Computed values

- Mg₃Ru₂Ga₃ in P6̄2m, Pt incorporated on the Ru sublattice, 1 in 6: WC D(E) averaged from about 0.4 eV below to about 0.4 eV above E_F 0.463 states/eV per atom
- Ca₂Au₄Ga₃Sn in P4̄m2, neutral vacancy on the Au sublattice (site 2 of 3), 30-atom cell, from the pure elements: r2SCAN energy of formation 1.06 eV
- ordered Ca₂Si₀.₅Ge₀.₅O₄ in Cmmm: r2SCAN E_f -2.97 eV per atom
- TiNb₂B₂ in P4/mbm: PBEsol D(E) averaged from about 0.2 eV below to about 0.2 eV above E_F 0.655 states/eV per atom, shear modulus (VRH average) 161.1 GPa, polycrystalline Young's modulus (Hill) 393.2 GPa, second-order elastic constant C11 451.6 GPa, second-order elastic constant C12 106.8 GPa, second-order elastic constant C13 144.4 GPa
- Ga₂AlP₂As in Pmm2, neutral vacancy on the Ga sublattice (site 4 of 4), 24-atom cell, from the pure elements: r2SCAN (remark: doubtful: the cell isn't fully relaxed) energy of formation 4.82 eV
- MgYPt2, (110) film, about 7 Å thick, with In for the outermost Mg: PBEsol mean nearest-neighbor separation 2.801 Å, distance between the outermost atomic planes 5.126 Å, distance from a substituent to the closest unsubstituted atom of the slab 2.827 Å
- Sr₄PSbCl₂ in P2/m: TM (remark: doubtful) m_e* 0.39 m0
- TiNb₃Si₂ in Fmm2: HSE06 (remark: doubtful: it includes the strain energy of another functional's geometry) E_f -0.72 eV per atom
- BaVRuO6 in P312, (11-20) surface, 10.2 Å film: r²SCAN+D3(BJ)-ATM (remark: not the ground state) net magnetic moment μ 0.11 μ_B/atom
- (112̄0) ordered Hg₀.₂₅Zn₀.₇₅S surface in P3m1, 7.7 Å film: r2SCAN theoretical E_g (direct) 2.257 eV
- PrAu2In in Fm-3m: HSE06 D(E) averaged from about 0.2 eV below to about 0.2 eV above E_F 1.597 states/eV per atom, near-E_F spin polarization 78.09 %, highest spin magnetic moment among all atomic sites 1.974 Bohr magnetons
- ScFe4P2 in P42/mnm, Ru substituting for Fe, 1 in 16: HSE06 D(E) averaged from about 0.4 eV below to about 0.4 eV above E_F 0.279 states/eV per atom, near-E_F spin polarization -36.75 %, M_tot per cell 41.52 Bohr magnetons, highest spin magnetic moment among all atomic sites 3.058 Bohr magnetons
- Sc₈SiAs₃Te₄ in R3̄m, neutral Si on the Te site (site 2 of 2), 32-atom cell: HSEsol D(E) averaged from about 0.4 eV below to about 0.4 eV above E_F 0.265 states/eV per atom
- WTi2VC4, (11-20) film, about 8 Å thick, with Ta for the outermost Ti: r2SCAN WF 4.25 eV
- (100) Nb₈Mo surface in I4/mmm, 9.8 Å film: PBEsol D(E) averaged from about 0.2 eV below to about 0.2 eV above E_F 1.158 states/eV per atom
- Sc₆Zn₆Sn₂Si in C2/m: PBEsol reflectance at 589 nm 50.59 %, refractive index at 589 nm 3.058, Im(ñ) at 589 nm 2.879, refractive index at 193 nm 1.042, Im(ñ) at 193 nm 2.450
- NiPtAl in Pnma: LDA D(E) averaged from about 0.4 eV below to about 0.4 eV above E_F 0.463 states/eV per atom
- (110) WMo₂Ge₄Si₂ surface in Fmm2, 8.0 Å film: HSE06 (remark: doubtful: it includes the strain energy of another functional's geometry) surface energy per unit area 2.22 J/m²
- chalcopyrite CuBS₂, Se incorporated on the B sublattice, 1 in 10: HSE06 theoretical largest eigenvalue gap in the neighborhood of the Fermi level 0.912 eV, theoretical energy of the lowest unoccupied state relative to the highest occupied state 0.681 eV, M_tot per cell 1 Bohr magnetons, highest spin magnetic moment among all atomic sites 0.228 Bohr magnetons; vs experiment: undoped CuBS2 (I-42d): band gap = 3.61 eV (powder, UV-Vis diffuse reflectance)
- (101) Rb₂VCl₄Br₂ surface in I4/mmm, 11.5 Å film: mBEEF highest spin magnetic moment among all atomic sites 1.149 Bohr magnetons
- (010) VPd₆Cu₅ surface in Cmmm, 5.8 Å film: r2SCAN surface energy per unit area 1.65 J/m²
- ZrSSe in P2/m, nanosheet, 2 layers: HSE06+D3 energy of cleavage 0.26 J/m²
- (110) Sc₂CrF₈ surface in C2/m, 5.1 Å film: HSE06 highest spin magnetic moment among all atomic sites 3.318 Bohr magnetons
- aluminium thiophosphate in C2/m, neutral P interstitial, 48-atom cell: r²SCAN+D3(BJ) (remark: doubtful: the result may have an error that comes from the set-up or the analysis) highest spin magnetic moment among all atomic sites 0.246 Bohr magnetons